Calculated properties

rhombohedral aluminum hydride (11-20) surface [R-3c, no. 167], 6.6 Å thick by r2SCAN meta-GGA => E_vac − E_CBM 3.8 eV
tetragonal BaCdSbF (100) surface [P4/nmm, no. 129], 9.1 Å thick by RPBE => valence band maximum below the vacuum level 3.0 eV
rhombohedral gallium arsenide [R-3m, no. 166], neutral gallium-site vacancy (V(Ga)), 28-atom supercell, As-rich conditions by DFT-LDA (remark: doubtful: it includes the strain energy of another functional's geometry) => formation enthalpy 2.1 eV
rhombohedral Hf2CN [R-3m, no. 166], neutral hafnium-site vacancy (V(Hf)), 52-atom supercell, elemental reference states by DFT (PBEsol) => formation enthalpy 5.5 eV
MgIn5, (10-10) surface slab, ~10 Å thick ({11-20} of the parent hexagonal lattice), outermost In replaced by Cd by DFT (PBE) (remark: doubtful) => near-Fermi-level density of states (DOS, window half-width ≈ 0.2 eV) 0.484 states/eV per atom
hexagonal NbMoSe4 [P-6m2, no. 187], indium replacing molybdenum (In(Mo)), 1 in every 4 substituted by GFN1-xTB (tight binding) (remark: doubtful: it relaxed to a cell whose proportions differ from the given one's by over 8%) => near-Fermi-level density of states (DOS, window half-width ≈ 0.4 eV) 0.877 states/eV per atom
trigonal HfZr2CN2 (10-10) surface [P-3m1, no. 164], 11.2 Å thick by DFT (PBEsol) => mean nearest-neighbour (NN) spacing 2.170 Å, slab thickness between the outermost nuclei 9.934 Å, shortest interatomic distance d_min 2.015 Å
cubic PbGe (110) surface [F-43m, no. 216], 4.6 Å thick by DFT (PBE) => mean nearest-neighbour (NN) spacing 2.773 Å, slab thickness between the outermost nuclei 2.949 Å, shortest interatomic distance d_min 2.773 Å
MgCdZn2O4 [Amm2], (010) surface, 8.0 Å film by HSEsol => valence band maximum below the vacuum level 5.6 eV
trigonal Te [P3121] by DFT (PBEsol) => mean atomic volume 32 Å³/atom [experiment: volume = 33.99 Å³/atom (diffraction)]
tetragonal MgZn3Te4 [I-42m, no. 121], neutral native zinc interstitial (Zn(i)), 32-atom supercell by HSE06@PBE => calculated electronic gap between occupied and empty levels 0.715 eV
monoclinic ZrHf5C6 [C2/m, no. 12] by DFT (PBEsol) => enthalpy of formation -1.1 eV atom⁻¹
Ru3Co [C2/m] by DFT (PBEsol) => near-Fermi-level density of states (DOS, window half-width ≈ 0.2 eV) 1.054 states/eV per atom
rhombohedral Pb2PF [R-3m, no. 166] by DFT (PBE) => enthalpy of formation -0.8 eV atom⁻¹
monoclinic W3MoS2Te6 [Pm, no. 6], chlorine replacing tellurium (Cl(Te)) (site 1 of 6), x_Cl = 16.7% by r2SCAN+D3(BJ) => a 6.189 Å, unit cell dimension b 3.361 Å, unit cell dimension c 13.62 Å, average distance from the impurity site to the 3 nearest atoms 2.684 Å, relative variation of the volume per atom -2.859 %
Hf2N2ClBr [R3m], sheet, 2 layers by DFT (PBE) (remark: doubtful) => E_vac − E_CBM 4.2 eV